Calculated properties

Formula & Space group & System & Method & Remark & Result & observed \\
\hline
Cu2TlCsBr4 & I222 & - & DFT (r2SCAN) & - & hole effective mass (harmonic mean over directions) 2.644 m_0; Hill shear modulus 3.45 GPa; polycrystalline Young's modulus (Hill) 9.27 GPa; Poisson's ratio (Voigt–Reuss–Hill average) 0.344; speed of sound (longitudinal, polycrystalline) 1.763 km/s & - \\
Ni5CoO8 & F-43m & -2% (111) biaxial strain & hybrid DFT (HSE06) & doubtful & magnetic moment 0.1 Bohr magnetons per atom & - \\
CuLi7 & Pmmm & - & DFT-PBEsol & - & formation energy per atom 0.0 eV per atom & - \\
ZnPb2O2Cl2 & C2/m & - & DD-r2SCANH & - & calculated energy band gap 4.1 eV & - \\
pyrite-type GeN2 & - & -0.5% (001) biaxial strain & DFT (r2SCAN) & - & atomic volume 8 A^3/atom & - \\
Pb7S5Se2 & R-3m & pressurized to 4 GPa & DFT-PBEsol & - & atomic volume 25 A^3/atom & - \\
SnHf3Se7Te & P3m1 & - & optB88-vdW & - & density of electronic states g(E) within roughly 0.4 eV on either side of the Fermi level 0.211 states/eV per atom & - \\
Pt3CoGeSi3 & Pm & -1.6% (010) biaxial strain & WC & - & density of electronic states g(E) within roughly 0.2 eV on either side of the Fermi level 0.282 states/eV per atom & - \\
C6H6S6 & P21/c & pressurized to 4.5 GPa & MACE-MPA-0+D3(BJ) (machine-learned potential) & - & atomic volume 12 A^3/atom & C6H6S6 (P21/c) at ambient pressure: volume 14.51 Å³/atom (293 K, diffraction) \\
GeMnSe4 & C2/m & - & DFT (r2SCAN) & doubtful: it includes the strain energy of another functional's geometry & formation energy per atom -0.4 eV per atom & - \\
Pb2Ge3C & Cm & pressurized to 8 GPa & mTASK & - & density of electronic states g(E) within roughly 0.2 eV on either side of the Fermi level 0.061 states/eV per atom & - \\
NbTaAs2 & Imm2 & - & PET-OMat-S (machine-learned potential) & - & Hill shear modulus 90.52 GPa; polycrystalline Young's modulus (Hill) 230.3 GPa; Poisson's ratio (Voigt–Reuss–Hill average) 0.272; speed of sound (longitudinal, polycrystalline) 5.400 km/s; speed of sound (shear waves, polycrystal) 3.022 km/s; elastic-constant Debye temperature T_D 384.0 K & - \\
MnIr8 & I4/mmm & - & PBEsol+SOC & - & density of electronic states g(E) within roughly 0.2 eV on either side of the Fermi level 0.926 states/eV per atom; largest local spin magnetic moment μ_spin 2.413 Bohr magnetons; largest orbital moment magnitude on any atom 0.111 Bohr magnetons & - \\
VTaP2O10 & P4mm & pressurized to 6 GPa & DFT (r2SCAN) & - & calculated direct band gap 1.935 eV & - \\
Rh7Nb & Fm-3m & - & hybrid DFT (HSE06) & doubtful: it includes the strain energy of another functional's geometry & formation energy per atom -0.3 eV per atom & - \\
SrMgO4 & C2/m & pressurized to 12 GPa & hybrid DFT (HSE06) & doubtful & hole effective mass (harmonic mean over directions) 1.302 m_0 & - \\